First-principles data

According to PET-OMAD-S (machine-learned potential), Ti2Hf2CN3 in Pmmm, No. 47 (remark: without LO-TO splitting) has a highest optical phonon frequency at Γ of 722 1/cm.

At the GGA-PBEsol level, In3Cd2NaBa6 in Immm, No. 71 ((010)-plane biaxial strain: +1%) (remark: without LO-TO splitting) shows a highest optical phonon frequency at Γ of 129 1/cm.

According to MACE-MPA-0 (machine-learned potential), Sr2N2Cl in C2/c (-1% biaxial strain in the (001) plane) (remark: without LO-TO splitting) has a highest optical phonon frequency at Γ of 1270 1/cm.

In experiments on unstrained BaTiO3 (Amm2), the highest zone-centre phonon is 532 cm⁻¹ (Raman scattering). According to GGA-PBEsol, BaTiO3 in Amm2 (+2.25% shear strain between [001] and [010]) (remark: without LO-TO splitting) has a highest optical phonon frequency at Γ of 524 1/cm.

At the PET-OMAD-S (machine-learned potential) level, MoAl2Ba3O9 in P-3m1, No. 164 (remark: without LO-TO splitting) shows a highest optical phonon frequency at Γ of 725 1/cm.

According to PET-OMat-S (machine-learned potential), thallium lead triiodide in I4/mcm, No. 140 (remark: without LO-TO splitting) has a highest optical phonon frequency at Γ of 113 1/cm.

At the r²SCAN level, SrAg2PbCl6 in R-3 (-0.75% uniaxial strain along [1-100]) (remark: without LO-TO splitting) shows a highest optical phonon frequency at Γ of 228 1/cm.

According to BEEF-vdW, CuCa3Sr in Pm-3m, No. 221 (remark: without LO-TO splitting) has a highest optical phonon frequency at Γ of 192 1/cm.

At the HSEsol level, TaYAs in I4/mmm, No. 139 ((001)-plane biaxial strain: +2.25%) (remark: without LO-TO splitting) shows a highest optical phonon frequency at Γ of 215 1/cm.

At the r²SCAN level, CdHg3STe3 in R3m (remark: without LO-TO splitting) shows a highest optical phonon frequency at Γ of 240 1/cm.

According to r²SCAN, SnMgPb2Te4 in R-3m, No. 166 (remark: without LO-TO splitting) has a highest optical phonon frequency at Γ of 197 1/cm.

According to GGA-PBEsol, Al4P3As in P-4m2, No. 115 (remark: without LO-TO splitting) has a highest optical phonon frequency at Γ of 457 1/cm.

At the GGA-PBEsol level, Zn4BeSe5 in I-4m2, No. 119 (remark: without LO-TO splitting) shows a highest optical phonon frequency at Γ of 504 1/cm.

At the rev-vdW-DF2 level, arsenic(III) selenide in P-3m1, No. 164 ((0001)-plane biaxial strain: +0.8%) (remark: without LO-TO splitting) shows a highest optical phonon frequency at Γ of 243 1/cm.

According to PET-OMAD-S (machine-learned potential), Rb2CsAs in Fm-3m, No. 225 (remark: without LO-TO splitting) has a highest optical phonon frequency at Γ of 87 1/cm.

At the HISS level, In2Mg2Sr in I4/mmm, No. 139 (remark: without LO-TO splitting) shows a highest optical phonon frequency at Γ of 289 1/cm.